DFT results

As2Ge2Te5 (No. 164) by r²SCAN+D4 => density 6.28 g/cm^3, signed distance to the hull of all other phases (positive above) 39 meV atom⁻¹; vs measured: density = 6.3 g/cm³ (trigonal, X-ray density)
Ba-Hg compound Ba2Hg (No. 139) by vdW-DF3-opt2 => atomic volume 43.2 Å3/atom; vs measured: volume = 44.66 Å³/atom (diffraction)
magnesium hafnate (No. 161) by r²SCAN => BTE-calculated LTC along the a axis at 600 K using r2SCAN 5.16 W/m-K, r2SCAN lattice thermal conductivity κ_L in the b direction at 600 K from the phonon Boltzmann equation 5.16 W/m-K, κ_L along c at 600 K (r2SCAN-BTE) 5.98 W/m-K, thermal-conductivity-weighted median phonon mean free path at 600 K from r2SCAN BTE calculations 29.5 nm, mean κ_lat at 600 K with no phonon–isotope scattering (r2SCAN phonon BTE) 5.45 W/m-K, fractional four-phonon contribution to the inverse lifetime of heat-carrying phonons at 600 K from Boltzmann transport theory at the r2SCAN level 8.0 %
L10 PdZn by r²SCAN => formation energy per atom -0.59 eV per atom
Mo-Sn compound MoSn2 (No. 180) by r²SCAN+rVV10 => bulk modulus K 131 GPa
LaAl (Cmcm) by r²SCAN, from the optical spectrum => ħω_p (Drude) 2.63 eV
calcium ferrite-type CaAl2O4 (Pnma) by r²SCAN0, of the electrons alone, at long wavelengths => optical birefringence 0.010, refraction index 1.771; vs measured: CaAl2O4 (P21/c): size of the birefringence = 0.02 (single crystal, at 589 nm), refractive index = 1.643 (at 589 nm, single value)
Si2Se (Cmcm), (010) surface by r²SCAN+rVV10 => surface energy γ 0.15 J/m2
TlPr4Te3 (I4/mmm) by r²SCAN+rVV10 (remark: 4f moments left out) => total magnetic moment per atom 0.00 μB per atom
MnNd2NiO6 double perovskite by r²SCAN+U => atomic volume 11.4 Å3/atom
TlPt2S3 (P-3m1), temperature: 300, mass of: S, mass: 79.0 by Boltzmann equation in r²SCAN, with S's mass set to 79 => orientation-averaged phonon thermal conductivity at 300 K from the Boltzmann transport equation using r²SCAN and a modified mass for one element 2.21 W/m-K, lattice thermal conductivity along the most conductive direction at 300 K (BTE, r2SCAN, atomic mass of one element changed) 3.14 W/m-K, smallest principal component of the lattice thermal conductivity tensor at 300 K from the Boltzmann transport equation with r²SCAN and a modified mass for one element 0.33 W/m-K, ratio of maximum to minimum directional lattice thermal conductivity at 300 K from the Boltzmann transport equation with r2SCAN and an altered atomic mass for one element 9.39, orientationally averaged lattice thermal conductivity κ_l at 300 K with monoisotopic elements and mass substitution on one species (Peierls–Boltzmann equation, r2SCAN) 2.25 W/m-K, mean relative phonon linewidth at 300 K (BTE, r2SCAN, one element's mass changed) 1.66 %
hafnium titanium antimonide HfTiSb (No. 139) by r²SCAN => rigidity modulus 45 GPa, modulus of elasticity 120 GPa
zirconium silicon telluride (No. 129) by r²SCAN+rVV10 => calculated bandgap 0.00 eV
cesium erbium telluride CsErTe2 (No. 194) by HSE06 (remark: 4f levels left out) => calculated bandgap 1.96 eV
dysprosium iron boride Dy2Fe5B4 (No. 69) by r²SCAN => atomic volume 11.8 Å3/atom
Ta-Be compound Ta3Be2 (No. 127) by r²SCAN => density 13.24 g/cm^3, signed distance to the hull of all other phases (positive above) -4 meV atom⁻¹, E_coh per atom 6.50 eV per atom, DOS at the Fermi level 0.69 per eV per atom; vs measured: density = 13.27 g/cm³ (X-ray density)
vanadium carbide V5C2 (No. 15) by r²SCAN, for the best-conducting or the mean polarisation (remark: above a zero of ε1 at 0.21 eV that is too damped to count) => ħω_p of the lowest plasmon (most conductive polarisation or polarisation average) 13.03 eV
Re2N (P63/mmc), gap: HSE06, wavelength: 365, period: 100, width: 30, height: 110 by Meep, on r²SCAN => 365 nm extinction ratio as a wire-grid polarizer 36.7 dB, wire grid polarizer transmission (365 nm) 69 %
HgP (R-3m) by r²SCANh => atomic volume 24.5 Å3/atom
nickel manganese fluoride NiMnF6 (No. 148) by r²SCAN+U => density 4.12 g/cm^3, signed distance to the hull of all other phases (positive above) -75 meV atom⁻¹
scandium zinc telluride Sc6ZnTe2 (No. 189) by Meep, on r²SCAN => 248 nm extinction ratio as a wire-grid polarizer 33.4 dB, wire grid polarizer transmission (248 nm) 44 %
Ce-Pt-Ga compound CePtGa4 (No. 63) by r²SCAN => formation energy per atom -0.72 eV per atom
magnesium metaborate (No. 15) by LDA => bulk modulus K 177 GPa
Ruddlesden–Popper O7Sr3V2 by r²SCAN+U => atomic volume 12.6 Å3/atom